Zr₂AuZn (Pmmm) by AM05 → density of states within about 0.2 eV of the Fermi level 0.990 states/eV per atom, mean Fermi velocity 3.945 10⁵ m/s
Zn3Al5 (R-3m) by PBEsol (remark: doubtful) → density of states within about 0.2 eV of the Fermi level 0.388 states/eV per atom
In₄Si₃GeO₁₄ (P1) by HSE06 → density 5.227 g/cm³, mean distance to the nearest neighbour 1.731 Å, lattice constant a 4.768 Å, lattice constant b 5.434 Å, lattice constant c 10.38 Å, mean distance from Si to its 4 nearest neighbours 1.627 Å
HfCl₂I₂ (P2/c) by LDA (remark: doubtful: it includes the strain energy of another functional's geometry) → formation energy -1.7 eV/atom
nitrosyl fluoride (P2₁2₁2₁), at 3 GPa by rVV10 → lattice constant a 4.138 Å, lattice constant b 3.473 Å, lattice constant c 9.532 Å, density 2.376 g/cm³, change in volume -15.53 % [observed: NOF (solid) at ambient pressure: density 1.719 g/cm³ (solid, below melting point)]
SrAuSi (Pmma) by HSE06 (remark: doubtful: it includes the strain energy of another functional's geometry) → formation energy -0.6 eV/atom
Cd₂Hg₂STe₃ (P3m1) by LDA → shear modulus (Hill average) 13.75 GPa, Young's modulus (Hill average) 37.67 GPa, elastic constant C11 66.50 GPa, elastic constant C12 41.15 GPa, elastic constant C13 33.90 GPa, elastic constant C33 81.83 GPa
cubic antiperovskite Sr₃GeO (Pm-3m) by MACE-MPA-0 (machine-learned potential) → volume 26 Å³/atom [observed: Sr3GeO (Pnma): volume 25.73 Å³/atom (diffraction)]
CaPtAl (P-62m) by HSE12s → volume 20 Å³/atom [observed: CaPtAl (Pnma): volume 19.82 Å³/atom (293 K, diffraction)]
Mg₃PCl₃ (Pm-3m) by PBEsol → long-wavelength refractive index (mean over directions) 2.139, birefringence (extraordinary less ordinary index) 0.000
SnSi6C (P-42m), -1.2% biaxial strain in the (001) plane by GFN1-xTB (tight binding) → energy relative to the unstrained cell 2.346 meV/atom, mean in-plane stress, positive in tension -1.595 GPa
Sr₂CaSe₃ (P-3m1) by LDA (remark: doubtful: it includes the strain energy of another functional's geometry) → formation energy -2.1 eV/atom